Calculated properties

At the r2SCAN level, an AgCuAl<sub>2</sub>(1 0 0) slab (Imm2) (d<sub>slab</sub> = 5.8 Å) (remark: doubtful: it includes the strain energy of another functional's geometry) shows a surface formation energy of 0.97 J m-2.

At the PBE level, ZrGa<sub>2</sub> (Cmmm) shows a lattice parameter along the a axis of 4.015 Å, a b-axis lattice constant of 12.98 Å and a unit-cell edge length c of 4.147 Å. Experiment gives it a = 3.994, b = 12.894, c = 4.123 Å (diffraction, on the paper's own axes).

At the PBEsol level, a neutral Pd vacancy in Cs2PdI6 (Fm-3m) (36-atom cell, from the pure elements) shows a ΔE<sub>f</sub> of 3.01 eV.

According to PET-OMat-S (machine-learned potential), BaHfGe<sub>2</sub>Cl (Cc) has a ΔH<sub>f</sub> of -0.81 eV per atom.

At the PBEsol level, a neutral Au vacancy (site 1 of 2) in PdAu3 (I4/mmm) (32-atom cell) shows a density of states N(E) averaged over approximately E<sub>F</sub> ± 0.4 eV of 0.352 states/eV per atom.

According to r2SCAN, the (10-10) surface of TiNbC2 (R-3m) (3.6 Å film) has an E<sub>vac</sub> − E<sub>F</sub> of 3.53 eV.

According to GFN1-xTB (tight binding), SnCSi<sub>6</sub> (Pm) has a V/N of 20.0 Å³ per atom.

At the r2SCAN level, B incorporated on the C sublattice (BC) (next to 2 Nb and 3 Ta) in Ta<sub>2</sub>NbC<sub>3</sub> (P-6m2) (1 of 18 replaced) shows a density of states N(E) averaged over approximately E<sub>F</sub> ± 0.4 eV of 0.398 states/eV per atom.

According to PBEsol, an ε-Cu<sub>3</sub>Sn(1 0 0) slab (Pmmn) (d<sub>slab</sub> = 4.3 Å) has an E<sub>vac</sub> − E<sub>F</sub> of 4.67 eV.

At the LDA level, S incorporated on the Br sublattice (SBr) in ordered LiCl<sub>0.6</sub>Br<sub>0.4</sub> (R-3m) (1 of 8 replaced) (remark: doubtful: the moment doesn't fit the electron count, so bands are partly filled on this k-mesh) shows a net μ<sub>spin</sub> per cell of 0.778 μ_B and a maximum spin magnetic moment on a single atom of 0.291 μ_B.

At the PBEsol level, fluorite-type CoSi<sub>2</sub> shows a density of states N(E) averaged over approximately E<sub>F</sub> ± 0.4 eV of 0.366 states/eV per atom.

According to HSE06@PBE, a two-dimensional (2D) nanosheet of InTe (R3m) (layer count 2) has a calculated minimum vertical band gap of 1.555 eV. Measurements on InTe (P63/mmc) find a band gap of 1.8 eV (film, 2 layers, scanning tunnelling spectroscopy).